Simulation summary

With r2SCAN meta-GGA, we obtain for Mg16TiAl12 in I-43m a bulk modulus of 55 GPa.

Calculations on BiBO3 in P2_1/c, monoclinic with HSE06 hybrid DFT yield a calculated band gap of 4.37 eV.

As measured, GeSb4Te7 (amorphous) has an optical gap of 0.5 eV (film, optical transmission). With HSE06+D3, we obtain for trigonal GeSb4Te7 in P-3m1 a calculated band gap of 0.12 eV.

Calculations on ordered ZnSnSb1.5As0.5 in C2, monoclinic with r2SCAN+rVV10 yield a volume of 29.4 Å³ per atom.

With learned potential, on a structure that it relaxed and DFT didn't, we obtain for the Zr6P2N(3 1 0) surface in C2/m, monoclinic (slab: large) an adsorption energy of H by a learned potential, on a structure that it relaxed and DFT didn't of -1.39 eV, an adsorption energy of OH by a learned potential, on a structure that it relaxed and DFT didn't of -2.522 eV and an adsorption energy of H less that of OH by a learned potential, on a structure that it relaxed and DFT didn't of 1.13 eV.

With r2SCAN+rVV10, we obtain for ordered Mg0.4Cd0.2Zn0.4Se in Imm2, orthorhombic a shear modulus of 20 GPa and a Young's modulus of 55 GPa.

Calculations on the (111) surface of K2AgBiCl6 in Fm-3m with r2SCAN+rVV10 yield a length of the adsorbed CO's bond of 1.129 Å.

Calculations on the (110) surface of MgTe in F-43m with r2SCAN meta-GGA (remark: on (110), next to Mg and Te) yield a barrier to splitting gaseous H2 in r2SCAN of 1.564 eV, a barrier to splitting adsorbed H2 in r2SCAN of 1.66 eV, a transition-state energy for splitting H2 in r2SCAN of 1.56 eV and an energy of H2's fragments side by side in r2SCAN of 1.52 eV.

With r2SCAN meta-GGA, we obtain for Zr3Al4C6 in R-3m, rhombohedral an energy of formation of -0.58 eV per atom.

With GGA-PBEsol, we obtain for a dilute Co solute in MgZr3N4 in I4/mmm, tetragonal a heat of solution of Co on Mg's site of 1.69 eV, a heat of solution of Co on Mg's site at saturation of 1.69 eV and a change of volume by one atom of Co on Mg's site of -1.7 Å³.

With HSE06 hybrid DFT, we obtain for ThP2S6 in P4_2/m, tetragonal a calculated least direct gap of 3.62 eV and a calculated band gap with spin-orbit coupling of 3.47 eV.

Calculations on LiBiBr4 in C2/m with r2SCAN+rVV10 yield a volume of 29.9 Å³ per atom.

Calculations on the (10-10) surface of AlTi3N2 in P63/mmc with r2SCAN meta-GGA yield an adsorption energy of F by r2SCAN of -2.26 eV.

Calculations on the Ba2AlGe2(1 2 0) surface in Ibam, orthorhombic with r2SCAN meta-GGA yield a work function of 2.27 eV.

When Cu2O (Pn-3m) is measured, the band gap is 2.1 eV (direct). With r2SCAN meta-GGA, we obtain for Cu2O in Pn-3m a calculated least direct gap of 0.79 eV.

In experiments on Pr2O2Te (I4/mmm), the optical gap is 2.6 eV (roughly, at an unstated temperature, from a diffuse-reflectance Tauc plot, on a powder). Calculations on Pr2O2Te in I4/mmm, tetragonal with G₀W₀@r2SCAN (remark: 4f levels left out) yield a calculated band gap by G0W0 of 3.07 eV.

Calculations on Ag2CdSiTe3S in Cm with G0W0 with spin-orbit coupling yield a calculated band gap of 1.29 eV.

With HSE06 hybrid DFT, we obtain for Ba2Nb2O7 in C2/m an energy of formation of -2.96 eV per atom.

With HSEsol, we obtain for tetragonal PbTiO3 in P4mm, tetragonal a calculated band gap of 2.92 eV.

With r2SCAN meta-GGA, we obtain for the Ag16In15SbSe16S16(2 0 -3) surface in C2, monoclinic a surface energy of 0.37 J/m².

Calculations on the A15 Zr3Au(2 2 1) surface with r2SCAN meta-GGA yield a surface energy of 1.90 J/m².

With HSE06 hybrid DFT, we obtain for BiCu8Ga7O16 in P1, triclinic a calculated band gap of 2.00 eV.

Calculations on the (110) surface of NaTl-type LiCd in Fd-3m with r2SCAN meta-GGA yield a surface energy of 0.75 J/m².

With r2SCAN meta-GGA, we obtain for Tm2Cu2Pb in Cmmm a volume of 20.8 Å³ per atom.

With r2SCAN meta-GGA, we obtain for the EuPb(1 1 0) surface in P4/mmm, tetragonal (remark: on (110), N next to Eu, H to Pb) an energy of NH3's fragments side by side in r2SCAN of -0.20 eV.

Calculations on Sc4NiTe in P2_1/m, monoclinic with r2SCAN meta-GGA yield an energy of formation of -0.62 eV per atom.

Calculations on the Ti4SiC2(1 3 0) surface in Cmcm, orthorhombic with the study of adsorption in HSE06 (starting from r2SCAN's structures) yield an adsorption energy of H by HSE06 of -1.39 eV.

In the lab, Sr3(PO4)2 (R-3m) shows a bulk modulus of 89.5 GPa (powder, room-temperature synchrotron XRD in multianvil press to 20 GPa). Calculations on Sr3(PO4)2 in C2/c with r2SCAN meta-GGA yield a bulk modulus of 67 GPa.

Calculations on the ordered Ba0.25Sr0.75TiO3(0 0 1) surface in P4/mmm, tetragonal with r2SCAN+rVV10 (remark: from the mean of two faces 3.5 eV apart; the crystal distorts in a learned potential) yield a semilocal electron affinity of 2.58 eV and a semilocal ionisation energy of 4.81 eV.

With derived from a search for surface states (r2SCAN), we obtain for TaSb3O7 in C222_1, orthorhombic (remark: the crystal distorts in a learned potential) a share of the crystal's semilocal gap that the face keeps of 100 %.

Calculations on the Y2Al3Si(01-12) surface in R-3m, rhombohedral with r2SCAN meta-GGA yield a surface energy of 1.42 J/m².

Calculations on Be in an interstitial position (Be_i) in CaIrO3-type MgGeO3 with the study of a defect (r2SCAN, against HSE06's band edges, with one trapped carrier's self-interaction removed) yield a defect's formation energy in mid-gap, under the growth that favours it of 1.08 eV and an interstitial's formation energy in mid-gap, from its element of -2.19 eV.